First-principles data

| Crystal | Symmetry | Case | Method | Remark | Top optical phonon [cm⁻¹] | measured |
|---|---|---|---|---|---|---|
| Ba2AgB2O6 | C2/m | - | SevenNet-l3i5 (machine-learned potential) | without LO-TO splitting | 1221 | - |
| Sr2UMgO6 | Fm-3m | - | GGA-PBEsol | without LO-TO splitting | 797 | - |
| ZrCo2NiSi5 | P3m1 | - | MACE-MPA-0 (machine-learned potential) | without LO-TO splitting | 366 | - |
| Ru3RhAl4 | Cmmm | - | PET-OMat-S (machine-learned potential) | without LO-TO splitting | 339 | - |
| TiIr2 | I41/amd | - | SevenNet-l3i5 (machine-learned potential) | without LO-TO splitting | 253 | - |
| MgHg4SeTe4 | R3m | - | PET-OMat-S+D3(BJ) (machine-learned potential) | without LO-TO splitting | 260 | - |
| Zr6CuTe2 | P-62m | - | PET-MAD-S 1.6 (machine-learned potential) | without LO-TO splitting | 224 | - |
| YPb3 | Pm-3m | - | PET-MAD-S 1.6 (machine-learned potential) | without LO-TO splitting | 114 | - |
| Cd2Hg5S7 | R3m | - | PET-OMat-S (machine-learned potential) | without LO-TO splitting | 271 | - |
| Ag2TiN2 | P-3m1 | - | GGA-PBEsol | without LO-TO splitting | 595 | - |
| Ca2SrUO6 | R-3 | - | MACE-MPA-0 (machine-learned potential) | without LO-TO splitting | 676 | - |
| Hf3Rh2CoAl3 | P-62m | - | SevenNet-0 (machine-learned potential) | doubtful: it relaxed to a cell whose proportions differ from the given one's by over 8%; without LO-TO splitting | 269 | - |
| M-carbon (C) | C2/m | - | GFN1-xTB (tight binding) | without LO-TO splitting | 1404 | C (diamond, Fd-3m): highest zone-centre phonon 1332.3 cm⁻¹ (triply degenerate, only first-order mode, Raman) |
| RbAlPH | P63mc | - | PET-OMAD-S (machine-learned potential) | without LO-TO splitting | 1649 | - |
| TiSSe | - | 2D sheet | SevenNet-l3i5 (machine-learned potential) | without LO-TO splitting | 355 | - |
| Pd3P2O8 | P-1 | - | GGA-PBEsol | without LO-TO splitting | 1124 | - |
| MgLu2SiO6 | R-3 | - | MACE-MPA-0 (machine-learned potential) | without LO-TO splitting | 690 | - |
| Ca3CdNb2O9 | P-3m1 | - | GGA-PBEsol | without LO-TO splitting | 880 | - |
| SiH8 | I-4m2 | at a pressure of 2 GPa | rev-vdW-DF2 | without LO-TO splitting | 4288 | - |
| PtPd3Ni4 | I4/mmm | - | r²SCAN | without LO-TO splitting | 245 | - |
| C2H3N | P21/c | - | rVV10 | without LO-TO splitting | 3037 | highest zone-centre phonon 3000 cm⁻¹ (81 K, infrared transmission) |
| Al4PAs3 | Amm2 | - | optB88-vdW | without LO-TO splitting | 392 | - |
| α-Li3N | - | under biaxial strain of -1% in the (0001) plane | AM05 | without LO-TO splitting | 668 | - |
| C12H30I4N2 | C2/m | at 6 GPa | r²SCAN | without LO-TO splitting | 3217 | C12H30I4N2 (C2/m) at ambient pressure: highest zone-centre phonon 3011 cm⁻¹ (ATR infrared) |
| TaTi3O8 | R-3 | - | GGA-PBEsol | without LO-TO splitting | 695 | - |
| C2N2S3 | Pnma | - | r2SCAN+D3(BJ) | without LO-TO splitting | 2201 | - |
| Nb2WAl12 | Cm | - | PET-OMat-S (machine-learned potential) | without LO-TO splitting | 390 | - |
| Sc2TaFe2 | Cmmm | - | GGA-PBEsol | without LO-TO splitting | 266 | - |
| Sc2Rh4SnGe | P4/nmm | - | GGA-PBEsol | without LO-TO splitting | 296 | - |
| InGaAl5As7 | R3m | - | GGA-PBEsol | without LO-TO splitting | 380 | - |
| BaHfNb2O8 | P-3m1 | - | CHGNet 0.3.0 (machine-learned potential) | without LO-TO splitting | 897 | - |
| Ba4AsBr5 | Immm | - | MACE-MPA-0 (machine-learned potential) | without LO-TO splitting | 131 | - |